| Compound | Symmetry | Case | Method | Remark | Result | experiment |
|---|---|---|---|---|---|---|
| rhombohedral AgPd$_4$ | No. 166 | neutral palladium vacancy (next to 12 Pd), 35-atom host supercell, Pd-rich regime | HSE06 hybrid DFT | doubtful: it includes the strain energy of another functional's geometry | defect formation enthalpy ΔH$_f$ 1.14 eV | - |
| tetragonal Ga$_3$VNb$_4$ | No. 140 | (101) surface, 8.9 Å thick film | r²SCAN+SOC | - | density of states within about 0.2 eV of the Fermi energy 0.881 states/eV per atom | - |
| D019 Ti3Sn | P63/mmc | (0001) surface, 7.0 Å film | GGA-PBEsol | - | surface formation energy 1.83 J m⁻² | - |
| tetragonal Zr$_3$Ba$_4$O$_{10}$ | No. 139 | cesium substitutional on barium (9-fold site), site fraction 1/8 | r²SCAN+rVV10 | - | net μ$_{spin}$ per cell 0.996 μ_B; largest on-site spin moment 0.349 μ_B | - |
| trigonal GaBP$_2$ | No. 156 | neutral gallium vacancy (site 2 of 2), cell size N$_{atoms}$ = 32 | DFT-LDA | doubtful: the moment doesn't fit the electron count, so bands are partly filled on this k-mesh | net μ$_{spin}$ per cell 0.672 μ_B; largest on-site spin moment 0.052 μ_B | - |
| tetragonal IrRuLa$_2$P$_2$O$_2$ | No. 115 | neutral oxygen vacancy (site 2 of 2), 32-atom supercell, referenced to the pure elements | GGA-PBEsol | - | defect formation enthalpy ΔH$_f$ 5.37 eV | - |
| tetragonal MnRbP | No. 129 | (100) surface, 13.4 Å thick film | GGA-PBEsol | - | E$_{vac}$ − E$_F$ 2.54 eV | - |
| rhombohedral lutetia | No. 167 | - | GGA-PBEsol | - | cell volume per atom 13.4 Å^3/atom | Lu2O3 (I213): volume 13.94 Å³/atom (diffraction) |
| orthorhombic In$_5$NiPd$_6$ | No. 71 | - | DFT-LDA | - | density of states within about 0.4 eV of the Fermi energy 0.544 states/eV per atom | - |
| trigonal ThCs$_2$I$_6$ | No. 164 | (0001) surface, 6.8 Å thick film | HISS | - | calculated E$_{gap}$ 4.57 eV | - |
| orthorhombic CuPd$_2$Zr | No. 59 | - | GGA-PBEsol | - | density of states within about 0.2 eV of the Fermi energy 0.407 states/eV per atom | - |
| tetragonal Al$_2$Ti | No. 141 | tungsten substitutional on aluminum (next to 8 Al and 4 Ti), site fraction 1/16 | GGA-PBEsol | - | density of states within about 0.4 eV of the Fermi energy 0.501 states/eV per atom | - |
| rhombohedral IGZO | No. 160 | bismuth substitutional on indium, site fraction 1/4 | HSE06 hybrid DFT | - | substitutional energy 2.12 eV | - |
| tetragonal BiSn$_2$Ga$_2$ | No. 127 | - | GGA-PBEsol | - | density of states within about 0.2 eV of the Fermi energy 0.471 states/eV per atom | - |
| ZnB2CrO6 | R-3 | neutral O interstitial, 40-atom cell, from the pure elements | HSE06 hybrid DFT | doubtful: it includes the strain energy of another functional's geometry | defect formation enthalpy ΔH$_f$ 3.19 eV | - |
| trigonal NiCo$_2$Hf$_3$Si$_3$ | No. 156 | neutral hafnium vacancy (next to 3 Co, 1 Ni and 6 Si), cell size N$_{atoms}$ = 36 | r2SCAN meta-GGA | - | density of states within about 0.4 eV of the Fermi energy 0.521 states/eV per atom; spin polarization around the Fermi energy 0.44 %; net μ$_{spin}$ per cell 3.648 μ_B; largest on-site spin moment 1.248 μ_B | - |
| In2BP3 | I-4m2 | (100) surface, 5.6 Å film | r2SCAN meta-GGA | - | surface formation energy 0.72 J m⁻² | - |
| SrThCl6 | R-3 | (10-10) surface, 5.9 Å film | GGA-PBEsol | - | CBM depth below vacuum 3.33 eV | - |
| BaCuSi | P-6m2 | (11-20) surface, 10.3 Å film | r2SCAN meta-GGA | - | E$_{vac}$ − E$_F$ 2.82 eV | - |
| LiTiP2O7 | P21 | Ge substituting for P (site 2 of 2), 1 in 8 | mBEEF | - | net μ$_{spin}$ per cell 3 μ_B; largest on-site spin moment 0.915 μ_B | - |
| monoclinic Ag$_5$Pt | No. 12 | - | r2SCAN meta-GGA | - | ΔE$_f$ -0.02 eV per atom | - |
| PbGe4 | Imm2 | - | GGA-PBEsol | - | density of states within about 0.4 eV of the Fermi energy 0.119 states/eV per atom | - |
| trigonal strontium phosphide | No. 164 | (10$\bar{1}$0) surface, 8.8 Å thick film | mBEEF | - | E$_{vac}$ − E$_{VBM}$ 3.65 eV | - |
| orthorhombic AuSr$_2$Ge$_3$ | No. 69 | silver substitutional on gold, site fraction 1/4 | r²SCAN+SOC | - | density of states within about 0.4 eV of the Fermi energy 0.213 states/eV per atom | - |
| rock salt silver chloride | No. 225 | (001) surface, 13.6 Å thick film | DFT-LDA | doubtful: it includes the strain energy of another functional's geometry | surface formation energy 0.37 J m⁻² | - |
| tetragonal rubidium hexabromotellurate | No. 87 | (101) surface, 18.6 Å thick film | HSE06 hybrid DFT | - | surface formation energy 0.05 J m⁻² | - |
| trigonal Pd$_6$Ca$_2$Sb$_3$ | No. 157 | bismuth substitutional on antimony, site fraction 1/9 | HSE06 hybrid DFT | - | density of states within about 0.4 eV of the Fermi energy 0.246 states/eV per atom | - |
| monoclinic Al$_4$Ga$_3$BN$_8$ | No. 8 | neutral nitrogen vacancy (site 2 of 6), 48-atom supercell, referenced to the pure elements | GGA-PBEsol | - | defect formation enthalpy ΔH$_f$ 4.07 eV | - |
| TiMoSi | P31m | - | optB88-vdW | - | density of states within about 0.4 eV of the Fermi energy 0.845 states/eV per atom | - |
| OII-hafnia | - | - | DD-RSH-CAM | - | calculated widest DOS gap near the Fermi level E$_F$ 5.910 eV; calculated HOMO-LUMO gap 5.910 eV | HfO2 (phase not stated): band gap 6.0 eV (gate dielectric) |
| β-silicon nitride | - | palladium substitutional on silicon, site fraction 1/18 | GGA-PBEsol | - | calculated widest DOS gap near the Fermi level E$_F$ 2.501 eV; calculated HOMO-LUMO gap 0.122 eV | undoped Si3N4 (Fd-3m): band gap 4.85 eV (powder, soft X-ray emission and absorption) |
| Ba2CoZnN | P4/mmm | Mg substituting for Co, 1 in 6 | HSE06 hybrid DFT | - | density of states within about 0.4 eV of the Fermi energy 0.513 states/eV per atom | - |